Simulation summary

We ran r2SCAN on ZrCrB4 (P6/mmm, no. 191) and found that its volume is 9.0 Å³ per atom.
We ran r2SCAN on NaAuSb (Pnma) and found that its density is 8.01 g/cm³, its cohesive energy is 2.76 eV/atom and its states at Fermi level is 0.44 per eV per atom.
When Cs2AgSbCl6 double perovskite (Fm-3m) is calculated with r2SCAN, the formation energy is -1.52 eV per atom.
In experiments on Rb2Te3 (Pnma), the volume is 40.83 Å³/atom (diffraction). We ran r2SCAN on Rb2Te3 (Pmmn, no. 59) and found that its volume is 40.8 Å³ per atom.
When K2Co2Te2Cl (Cmmm, no. 65) is calculated with r2SCAN+rVV10, the formation energy is -0.89 eV per atom.
We ran r2SCAN+U on Cr(SO4)F (I-4, no. 82) and found that its density is 3.80 g/cm³ and its energy above competing phases is 40 meV/atom.
We ran LDA on manganese diantimonide (MnSb2) (Pnnm, no. 58) and found that its volume is 19.6 Å³ per atom.
We ran r2SCAN+U on Sr3V2P2O6 (C2/m, no. 12) and found that its computed band gap is 0.82 eV.
We ran r2SCAN on BaPtSn (Pnma, no. 62) and found that its magnetic moment is 0.00 μB per atom.
When Gd3ONSe2 (C2/m, no. 12) is calculated with r2SCAN, the computed least direct gap is 2.24 eV.
We ran r2SCAN on B2 ZrCu and found that its formation energy is -0.12 eV per atom.
We ran r2SCAN on KLuP2S6 (P-1, no. 2) and found that its magnetic moment is 0.00 μB per atom.
Experimentally, LiTaO3 (R3c) has a shear modulus of 92.02 GPa (trigonal, 298 K, Hill average of measured adiabatic single-crystal elastic constants) and a Young's modulus of 200 GPa (approximate value). We ran r2SCAN on ferroelectric lithium metatantalate (R3c, no. 161) and found that its shear modulus is 93 GPa and its Young's modulus is 226 GPa.
When LiAlO2 (P41212) is measured, the volume is 10.52 Å³/atom (diffraction). We ran HSE06 on LiAlO2 (Fd-3m) and found that its volume is 7.9 Å³ per atom.
Experimentally, As2S3 (P21/c) has a band gap of 2.7 eV (monoclinic alpha (orpiment), optical absorption). We ran HSE06 on orpiment (arsenious sulfide) and found that its computed band gap is 2.96 eV.
When YAgGe (P-62m, no. 189) is calculated with PBE, the density is 7.12 g/cm³, the energy above competing phases is -77 meV/atom, the cohesive energy is 4.16 eV/atom and the states at Fermi level is 0.13 per eV per atom.